Simulation summary

| compound | space group | case | experimental value | functional | remark | result |
|---|---|---|---|---|---|---|
| scandium silver bismuth sulfide ScAg2BiS4 | P2/m, #10 | - | - | PET-MAD-S 1.6+D3(BJ) (machine-learned potential) | without LO-TO splitting | top zone-centre optical mode 288 1/cm |
| C1 Se2 | P63/mmc, #194 | - | - | rev-vdW-DF2 | - | density of states within about 0.2 eV of the Fermi energy 0.622 states/eV per atom; energy relative to the R-3c phase 779.6 meV atom⁻¹ |
| tin niobium oxide Sn2Nb2O7 | C2/m, #12 | - | - | HLE17 | - | calculated lowest direct band-gap energy E_dir 2.028 eV |
| Bi1 O8 Sb1 Sc2 | Cmmm, #65 | - | - | DD-r2SCANH | - | calculated E_gap 2.51 eV |
| Al3 Ge1 Sc2 Si1 | P-1, #2 | +3% biaxial strain parallel to (001) | - | HSE03 | - | density of states within about 0.4 eV of the Fermi energy 0.275 states/eV per atom |
| Pb3SiC | Cm | - | - | LDA | - | density of states within about 0.2 eV of the Fermi energy 0.260 states/eV per atom |
| LaTiSbO6 | P312 | - | - | PBEsol | - | ΔH_f -2.71 eV atom⁻¹ |
| AlSn2NbO6 | Amm2 | - | - | PBEsol | - | atomic volume 12.3 Å^3/atom |
| barium palladium fluoride Ba2PdF6 | I4/mmm, #139 | - | - | MACE-MPA-0 (machine-learned potential) | doubtful: it relaxed to a cell whose proportions differ from the given one's by over 8% | min. optical phonon freq. at Γ (imag. as negative) 39.29 1/cm |
| Mo2 S2 Se1 Te5 W2 | Cm, #8 | -1.5% biaxial strain parallel to (001) | - | rev-vdW-DF2 | - | calculated E_gap 0.78 eV |
| ordered Hf0.25Zr0.75P | P-6m2, #187 | P-6m2-ordered, unlike-pair fraction 20% | - | r²SCAN | - | ρ_calc 6.465 g/cm3; average nearest-neighbor distance 2.609 Å; lattice parameter a 3.697 Å; length of lattice vector c 25.01 Å |
| PdInF6 | P-1 | +2.4% uniaxial strain along [100], other dimensions held | - | r²SCAN | doubtful: the average over energy may be far from the value at the Fermi level itself, and can even change the other way | density of states within about 0.2 eV of the Fermi energy 0.574 states/eV per atom |
| C18H10S4 | P-1, #2 | - | - | r2SCAN+D3(BJ) | - | lattice parameter a 7.259 Å; length of lattice vector b 7.283 Å; length of lattice vector c 8.138 Å; ρ_calc 1.530 g/cm3; average nearest-neighbor distance 1.239 Å; minimum first-shell coordination distance d_min of S 1.646 Å |
| Pt3 Se7 Te1 Ti1 | Cm, #8 | +1.6% biaxial strain parallel to (001), zero out-of-plane strain | - | r2SCAN+D3(BJ) | - | average nearest-neighbor distance 2.502 Å; minimum first-shell coordination distance d_min of Te 2.647 Å; maximum first-shell bond length around tellurium 2.891 Å |
| phi-AgIn2 | I4/mcm | - | volume 22.17 Å³/atom (diffraction) | r²SCAN | - | atomic volume 22.4 Å^3/atom |
| intermetallic MgAu2Al | Fm-3m, #225 | - | - | PBEsol | - | ρ_calc 11.16 g/cm3; average nearest-neighbor distance 2.781 Å; lattice parameter a 6.423 Å; average Mg-site bond length (8 nearest neighbors) 2.781 Å |